6H-silicon carbide (space group P63mc, #186), relaxed from P63mc polymorph 2 by DFT (PBE) (remark: doubtful: it includes the strain energy of another functional's geometry) => energy per atom referenced to form 1 in space group P63mc 0.06 meV per atom
Sr2HfSnO6 (space group I4/m, #87), under biaxial strain of -3% in the (001) plane by DFT (PBEsol) => lattice strain Δd/d0 of the (001) planes 2.007 %
In2GaSb2P (space group Cm, #8) by DFT (PBE) (remark: without LO-TO splitting) => highest phonon wavenumber at q = 0 (without LO–TO splitting) 316 cm⁻¹
NbInBi (space group Cc, #9) by DFT (PBE) => computed electronic band gap 0.00 eV
2H-ScCuO2 (space group P63/mmc, #194) by r2SCAN meta-GGA => static dielectric constant ε0 12.5
Cu2AuCl3 (space group P-3m1, #164) by WC (remark: doubtful) => electronic density of states near the Fermi level (within about 0.2 eV) 0.202 states/eV per atom
MoZrTiN3 (space group P3m1, #156) by SevenNet-0 (machine-learned potential) => elastic constant C44 97.85 GPa, isotropic Poisson ratio (VRH) 0.391, longitudinal acoustic velocity (polycrystalline average) 6.677 km/s, S-wave velocity of the polycrystalline material 2.825 km/s, elastic-constant Debye temperature TD 432.8 K
AlB2P3 (space group P3m1, #156) by PET-MAD-S 1.6 (machine-learned potential) => average volume per atom 14.3 Å³ per atom
Cd5Hg3Te8 (space group Cm, #8) by PET-OMAD-S (machine-learned potential) => lowest ω_opt(Γ) (< 0 if imaginary) 11.79 cm⁻¹
Ca2Cr2O5 (space group Pbam, #55), under biaxial strain of -2% in the (001) plane by r2SCAN meta-GGA (remark: not the ground state) => maximum spin magnetic moment on a single atom 2.276 μB, mean in-plane stress σ∥ (positive = tensile) -4.602 GPa
TlInS2-III (space group P63/mmc), +2% biaxial strain in the (11-20) plane by DFT (PBEsol) => lowest ω_opt(Γ) (< 0 if imaginary) 30.72 cm⁻¹
Na11Li3Mn2O9 (space group P3, #143) by PBE+U => formation energy from the elements -1.62 eV atom⁻¹
alpha-lithium aluminum oxide, ε = +2.4% along [1-100], all other strain components zero by rigid-ion Morse (force field) (remark: without LO-TO splitting) => highest phonon wavenumber at q = 0 (without LO–TO splitting) 829 cm⁻¹
MgAgAs-type ErAuSn by WC => net magnetization 0.88 μ_B/atom
Sr2IrO2S2 (space group Imm2, #44) by vdW-DF-C09 => net magnetization 0.00 μ_B/atom
Mg3Lu (space group Pm-3m, #221) by DFT (PBEsol) => computed electronic band gap 0.00 eV
HfZrO3S (space group Pmm2, #25) by DFT (PBEsol) (remark: without LO-TO splitting) => highest phonon wavenumber at q = 0 (without LO–TO splitting) 612 cm⁻¹
Mo2Se3Te (space group P3m1, #156), under biaxial strain of -0.75% in the (0001) plane by DFT-LDA => hole effective mass mh* harmonically averaged over directions 1.357 m₀, energy difference ΔE with respect to the unstrained lattice 1.715 meV per atom, mean in-plane stress σ∥ (positive = tensile) -1.667 GPa
hafnon (hafnium silicate), under +1.12% shear between [100] and [001] by optB88-vdW => computed Eg (direct) 5.723 eV
CdZnTe2 (space group P-4m2, #115) by DFT (PBE) => average volume per atom 32.8 Å³ per atom
Sn5Bi3 (space group R3m, #160) by PW91 (remark: doubtful: it includes the strain energy of another functional's geometry) => formation energy from the elements 0.09 eV atom⁻¹
ScYAl2N4 (space group P2/m, #10) by mBJ => me* 0.44 m₀
MgSiN2 (space group P3m1) by HSE06 hybrid DFT => computed electronic band gap 2.88 eV; vs experiment: MgSiN2 (wurtzite-type superstructure, orthorhombic, Pna21): band gap = 5.6 eV (powder, X-ray absorption and emission spectroscopy)
TiBiSc2O6 (space group R3, #146), at the lattice parameters of TiBiFe2O6 by revPBE => maximum spin magnetic moment on a single atom 0.275 μB
Ta3VO10 (space group Amm2, #38), under biaxial strain of -0.8% in the (001) plane by PET-OMAD-S (machine-learned potential) => average volume per atom 16.1 Å³ per atom
Co3Ni3GeSi2 (space group Pm, #6) by MACE-MPA-0 (machine-learned potential) (remark: without LO-TO splitting) => highest phonon wavenumber at q = 0 (without LO–TO splitting) 433 cm⁻¹
CaCdZn2O4 (space group Amm2, #38), +3% biaxial strain in (010), no Poisson relaxation by HSE06 hybrid DFT => computed Eg (direct) 2.207 eV
wurtzite aluminum antimonide (space group P63mc, #186) by DFT (PBEsol) (remark: without LO-TO splitting) => highest phonon wavenumber at q = 0 (without LO–TO splitting) 320 cm⁻¹; vs experiment: AlSb (F-43m): highest zone-centre phonon = 319 cm⁻¹ (infrared reststrahlen reflectivity)
Au5CuSn6 (space group P-3m1, #164), under biaxial strain of -0.8% in the (0001) plane by SevenNet-l3i5 (machine-learned potential) => average volume per atom 23.0 Å³ per atom
Hf2RuNi (space group P4/mmm, #123), under biaxial strain of -1% in the (001) plane by DFT (PBE) (remark: doubtful) => energy difference ΔE with respect to the unstrained lattice 2.882 meV per atom
Pd3Bi2S2 (space group R-3m, #166) by r2SCAN meta-GGA => electronic density of states near the Fermi level (within about 0.2 eV) 0.407 states/eV per atom
Rb4KNaAu2O2 (space group P4/mmm, #123), -4.5% biaxial strain in (001), no Poisson relaxation by PBEsol+D3 => energy difference ΔE with respect to the unstrained lattice 24.18 meV per atom, mean in-plane stress σ∥ (positive = tensile) -3.392 GPa